Simulation summary

r2SCAN+rVV10, against HSE06's band edges predicts that nitrogen at an interstitial site (N(i)) in As2Ge2Se5 (space group P-3m1, no. 164) has an ionization energy of the deepest defect level, measured from the nearer band edge of 0.21 eV.
HSE gives H8O8PtSr2 (space group P21/c, no. 14) a computed electronic band gap of 4.69 eV.
r²SCAN gives Pd5Pt3 (space group R-3m, no. 166) a mean atomic volume of 15.1 Å³/atom.
HSE predicts that GdCrO4 (space group I41/amd) has a computed minimum direct energy gap of 1.82 eV.
r²SCAN gives MgSc2Th (space group P4/mmm, no. 123) a formation enthalpy of -0.02 eV atom⁻¹.
r2SCAN+rVV10 predicts that Cd2CuInSe4(31-1) (space group Cm, no. 8) has a specific surface energy of 0.53 J m⁻².
RPBE gives the (010) surface of SrCaCu2 (space group Pmma) (slab: large) a RPBE ΔE_ads(*H) of -0.438 eV.
the study of adsorption in HSE06 (starting from r2SCAN's structures) predicts that Ni2O8Te3(111) (space group C2/c, no. 15) has an adsorption energy E_ads of CO calculated with the HSE06 hybrid functional of 0.19 eV, an adsorption energy E_ads of H2O calculated with the HSE06 hybrid functional of -0.64 eV and a ΔEad(CO) − ΔEad(H2O) from hybrid DFT (HSE06) of 0.83 eV.
r²SCAN gives α-Sr2V2O7 (space group P-1) a magnetic moment per atom of 0.00 μB per atom.
r²SCAN predicts that FeTi4 (space group I4/m, no. 87) has a computed electronic band gap of 0.00 eV.
r2SCAN+rVV10 gives Ni3TeSe (space group R3) a formation enthalpy of -0.23 eV atom⁻¹.
the study of a defect (r2SCAN, against HSE06's band edges) predicts that phosphorus at an interstitial site (P(i)) in Cu2S2Se2SnZn (space group Fmm2, no. 42) has a ΔEf of the defect at midgap under optimal growth conditions for its formation of 2.43 eV and an energy to form the interstitial from its elemental reservoir at a mid-gap Fermi level of 2.30 eV.
r²SCAN gives BiSn (space group Fm-3m, no. 225) a mean atomic volume of 31.4 Å³/atom.
r²SCAN gives Al3Pt2 (space group P-3m1, no. 164) a mean atomic volume of 15.9 Å³/atom.
r²SCAN predicts that C3N2Zr5 (space group R-3m, no. 166) has a direction-averaged CLTE at room temperature (full QHA with r2SCAN) of 6.4 10⁻⁶/K and a r²SCAN fraction of the positive part of CTE(300 K) compensated by modes with γi < 0 of 0.00 %.
r²SCAN gives Cr3FeO8Zn2 (space group R-3m, no. 166) a G of 74 GPa and a Young's modulus E of 197 GPa.
r2SCAN+rVV10 predicts that Zr3AsTe3 (space group Cm) has a magnetic moment per atom of 0.00 μB per atom.
r²SCAN gives Ba6N2SbSn(10-10) (space group P-6m2, no. 187) a specific surface energy of 0.41 J m⁻².
r²SCAN predicts that BaF6Se (space group R-3m, no. 166) has a magnetic moment per atom of 0.00 μB per atom.
r²SCAN gives CdMgPd (space group P63/mmc, no. 194) a formation enthalpy of -0.46 eV atom⁻¹.
HSE predicts that AsCs2P2 (space group Fmmm, no. 69) has a computed minimum direct energy gap of 1.28 eV.
the study of adsorption in HSE06 (starting from r2SCAN's structures) predicts that the (100) surface of YCu2ScTe4 (space group P2/m) has an adsorption energy E_ads of CO calculated with the HSE06 hybrid functional of -0.40 eV.
r2SCAN+rVV10 predicts that As2GaK2Na (space group Ibam, no. 72) has a mean atomic volume of 26.8 Å³/atom. In the lab, it shows a volume of 27.31 Å³/atom (diffraction).
r²SCAN predicts that IrN16Nb15 (space group Cm, no. 8) (spin polarisation off) has a formation enthalpy of -1.14 eV atom⁻¹.
r2SCAN+rVV10 predicts that the (001) surface of SrYPd2 (space group P4/mmm) has a specific surface energy of 0.93 J m⁻².
r²SCAN predicts that beryllium at an interstitial site (Be(i)) in B6BaNi12 (space group R-3m, no. 166) has an E_bind (single Be interstitial) of -1.05 eV, a volume change on inserting one Be atom of 11.2 Å^3 and a change in total cell magnetisation on addition of one beryllium atom of 0.00 Bohr magnetons.
r²SCAN predicts that CHfNTi(10-14) (space group R3m, no. 160) has a r2SCAN E_ads(H2O, molecular) of -0.80 eV.
band alignment in G0W0 (on r2SCAN's bands) predicts that the (010) surface of Mg2GaPN4 (space group Pc) (against: CdTe) has an E_vac − E_VBM at the G0W0 level of 6.56 eV, an electron affinity χ at the G_0W_0 level of 1.08 eV, a G0W0 conduction band offset relative to CdTe for the most stable surface of 3.41 eV, a G0W0 valence band offset (hole barrier) from CdTe at the most stable surface of 0.26 eV and a G0W0 barrier min(Φe, Φh) for injection from CdTe of 0.26 eV.
r2SCAN+rVV10 gives fcc In(111) a specific surface energy of 0.50 J m⁻². Experimentally, In (I4/mmm) has a mean surface energy of 0.674 J/m² (high temperature, near melting point).
GGA-PBEsol predicts that HoInRh (space group P-62m, no. 189) has a G of 35 GPa and a Young's modulus E of 96 GPa.
r²SCAN gives HfN3Ta2W3 (space group Pmmn, no. 59) a computed electronic band gap of 0.00 eV.
r²SCAN gives FeTe2 (space group Pa-3) a mean atomic volume of 24.7 Å³/atom. Experiment gives FeTe2 (Pnnm) a volume of 21.44 Å³/atom (diffraction).